Calculations on AlLa2 [P4/mmm] with AM05 yield a volume per atom of 29.1 Å³/atom.

Calculations on SiC [Cmmm] with GFN1-xTB (tight binding) yield a volume per atom of 15.3 Å³/atom. In the lab, SiC (R3m) shows a volume of 10.33 Å³/atom (diffraction).

Calculations on Zn2Ca3Ba [P4mm] with r2SCAN meta-GGA yield a volume per atom of 33.2 Å³/atom.

With PET-OMAD-S (machine-learned potential), we obtain for Ag2HgSiS4 [I-42m] a volume per atom of 21.7 Å³/atom.

With DFT-LDA, we obtain for SbAsO4 [I41/a] a volume per atom of 12.0 Å³/atom. Experiment gives SbAsO4 (P21/m) a volume of 14.65 Å³/atom (diffraction).

With DFT (PBEsol), we obtain for RbKCaH4 [I4mm] a volume per atom of 19.8 Å³/atom.

Calculations on Mg2Be2Se3Te [R3m] (under uniaxial strain of +2% in the [1-100] direction) with MACE-MPA-0 (machine-learned potential) yield a volume per atom of 23.7 Å³/atom.

With MS1, we obtain for MnF3 [Pm-3m] a volume per atom of 14.1 Å³/atom. Experimentally, MnF3 (C2/c) has a volume of 12.55 Å³/atom (diffraction).